Calculated properties

Q: What does r²SCAN give for monoclinic La₂WO₆ (space group C2/c) (remark: without LO-TO splitting)?
A: The top zone-centre optical mode is 873 cm-1.

Q: What does r²SCAN give for orthorhombic lanthanum tantalate (space group Pna2₁) (remark: without LO-TO splitting)?
A: The top zone-centre optical mode is 882 cm-1.
Experimentally, LaTaO4 (P21/c) has a highest zone-centre phonon of 832 cm⁻¹ (polycrystal, 97.5% dense, infrared reflectivity fit).

Task: estimate the r²SCAN result for monoclinic thallium tungstate (space group C2) (remark: without LO-TO splitting).
Answer: top zone-centre optical mode 931 cm-1

Q: What does r²SCAN give for monoclinic tin tungstate (space group C2/c) (remark: without LO-TO splitting)?
A: The top zone-centre optical mode is 936 cm-1.
Experimentally, SnWO4 (Pnna) has a highest zone-centre phonon of 778 cm⁻¹ (powder, micro-Raman spectroscopy).

Q: What does r²SCAN give for tetragonal AlSF (space group P4₂/mmc) (remark: without LO-TO splitting)?
A: The top zone-centre optical mode is 628 cm-1.

Q: What does r²SCAN give for monoclinic Ba₂SrIrO₆ (space group C2/m) (remark: without LO-TO splitting)?
A: The top zone-centre optical mode is 755 cm-1.

Q: What does r²SCAN give for Ba2HfO4 (space group I4/mmm) (remark: without LO-TO splitting)?
A: The top zone-centre optical mode is 544 cm-1.

Task: estimate the r2SCAN+U result for cubic Mn₂Sc₃AlO₈ (space group P4₃32) (remark: without LO-TO splitting).
Answer: top zone-centre optical mode 656 cm-1

Task: estimate the r²SCAN result for NdSm2Ta3O12 (space group P2/c) (remark: without LO-TO splitting).
Answer: top zone-centre optical mode 811 cm-1

Q: What does r2SCANh give for BaNb2O6 (space group Pbam) (remark: without LO-TO splitting)?
A: The top zone-centre optical mode is 854 cm-1.

Task: estimate the HSE06 result for calcium ferrite-type magnesium aluminate (remark: without LO-TO splitting).
Answer: top zone-centre optical mode 865 cm-1
In the lab, MgAl2O4 (cubic spinel, Fd-3m) shows a highest zone-centre phonon of 768 cm⁻¹ (single crystal, confocal Raman).

Task: estimate the r²SCAN result for orthorhombic Hf₂ZrO₆ (space group Pca2₁) (remark: without LO-TO splitting).
Answer: top zone-centre optical mode 736 cm-1

Q: What does r²SCAN give for Pb2ZnSi2O7 (space group P-421m) (remark: without LO-TO splitting)?
A: The top zone-centre optical mode is 1047 cm-1.

Q: What does r²SCAN give for Ba5Sr2O5(O2)2 (space group I4/mmm) (remark: without LO-TO splitting)?
A: The top zone-centre optical mode is 940 cm-1.

Task: estimate the r²SCAN result for monoclinic aluminum tantalate (space group C2/m) (remark: without LO-TO splitting).
Answer: top zone-centre optical mode 954 cm-1

Q: What does HSE06 give for rhombohedral Gd₂MgZrO₆ (space group R3) (remark: without LO-TO splitting)?
A: The top zone-centre optical mode is 679 cm-1.